DFT results

With DFT (r2SCAN), we obtain for the sodium strontium lead bromide Na2SrPbBr6 (R3) a frequency of the lowest Γ-point optical mode (negative values denote imaginary frequencies) of 44.22 cm⁻¹, an average electronic part of the relative permittivity of 3.221, a n_avg (long-wavelength limit, mean over directions) of 1.795 and an optical anisotropy Δn (ne − no) of -0.008. Calculations on the cobalt aluminum germanide Co2AlGe (P4/mmm) (using the Co2AlSi cell parameters) with DFT (r2SCAN) yield a frequency of the lowest Γ-point optical mode (negative values denote imaginary frequencies) of 180.9 cm⁻¹. With PET-OMat-S (machine-learned potential), we obtain for Sn4AsI5 (C2/m) a volume of 39.3 Å3/atom. Calculations on intermetallic Mo3Al5 (Cmmm) with DFT (r2SCAN) yield a θD from elastic constants of 494.3 K. Calculations on intermetallic WNiCuAl (F-43m) with MN12-SX yield a density of states within about 0.2 eV of the Fermi energy of 0.606 states/eV per atom and a mean carrier speed at the Fermi energy of 4.791 10⁵ m/s. Calculations on B2 PtAl (Pm-3m) with DFT (r2SCAN) (remark: without LO-TO splitting) yield a maximum zone-center phonon frequency (no LO-TO splitting) of 223 cm⁻¹. With DFT-PBEsol, we obtain for intermetallic RuRhAl2 (P4/mmm) a c13 of 142.2 GPa, a c33 of 366.1 GPa, a c44 of 128.6 GPa, a VRH Poisson's ratio of 0.263, a polycrystalline longitudinal sound velocity of 6.840 km s⁻¹ and a polycrystalline transverse sound velocity of 3.882 km s⁻¹. With HISS, we obtain for Ga3Al2N4P (Cm) a computed VBM–CBM gap of 1.99 eV. With BEEF-vdW, we obtain for kesterite-type Cu2ZnSnS4 (-1.2% isotropic strain within the (001) plane) a computed VBM–CBM gap of 0.20 eV. With GFN1-xTB (tight binding), we obtain for AlB3N3P (R3m) a frequency of the lowest Γ-point optical mode (negative values denote imaginary frequencies) of 135.3 cm⁻¹. Measurements on Ca3SiO (Imma) find a band gap of 0.87 eV (powder, diffuse reflectance). With ωB97X, we obtain for Ca3SiO (Imma) a computed VBM–CBM gap of 4.07 eV. Calculations on ordered AlP0.6Sb0.4 (R3m) (-4.5% biaxial (10-10) strain at constant perpendicular cell length) with hybrid DFT (HSE06) yield an energy difference ΔE with respect to the unstrained lattice of 59.20 meV atom⁻¹ and an avg. in-plane stress (+ = tension) of -9.777 GPa. Calculations on intermetallic Hf2Mn (I4/mmm) (using the Ta2Mn cell parameters) with PET-OMat-S (machine-learned potential) yield a frequency of the lowest Γ-point optical mode (negative values denote imaginary frequencies) of 112.4 cm⁻¹. Calculations on K2CoF2Br2 (C2/m) (+2% biaxial (001) strain at constant perpendicular cell length) with DFT (r2SCAN) (remark: doubtful: two programs disagree under PBEsol) yield an energy difference ΔE with respect to the unstrained lattice of 3.459 meV atom⁻¹. With hybrid DFT (HSE06), we obtain for the platinum gallium silicide PtGaSi (F-43m) a computed VBM–CBM gap of 0.00 eV. With PET-OMAD-S (machine-learned potential), we obtain for B5N4P (I-4) a volume of 7.0 Å3/atom. With vdW-DF2, we obtain for intermetallic Hf2ZnGa3 (R-3m) a volume of 18.1 Å3/atom. With hybrid DFT (HSE06), we obtain for AuInO2 (R-3m) a volume of 14.7 Å3/atom. Calculations on intermetallic Sc2Mn3Ir (R-3m) with DFT-PBEsol yield a density of 8.785 g/cc, an average nearest-neighbor distance ⟨dNN⟩ of 2.552 angstrom, a unit cell dimension a of 4.762 angstrom, a c of 12.90 angstrom and a ⟨d⟩ from the Mn site to its 6 NNs of 2.438 angstrom. Calculations on LiHfNO (Pmmn) with hybrid DFT (HSE06) yield a me* of 0.58 m₀. Calculations on the silver aluminum selenide AgAlSe2 (P-4m2) (+2.4% isotropic strain within the (001) plane) with MACE-MPA-0+D3(BJ) (machine-learned potential) yield an energy difference ΔE with respect to the unstrained lattice of 4.664 meV atom⁻¹ and an avg. in-plane stress (+ = tension) of 1.268 GPa. Measurements on unstrained Sc2Se3 (Fddd) find a band gap of 2.13 eV. With SCAN+rVV10, we obtain for the scandium selenide Sc2Se3 (Immm) (under uniaxial strain of +1% in the [010] direction) a computed VBM–CBM gap of 0.95 eV. Calculations on intermetallic LaYCu2 (Amm2) (using the LaYPd2 cell parameters) with WC yield a density of states within about 0.2 eV of the Fermi energy of 0.944 states/eV per atom and a mean carrier speed at the Fermi energy of 2.545 10⁵ m/s. With SCAN, we obtain for InGaSb2 (P3m1) a formation energy from the elements of -0.13 eV/atom.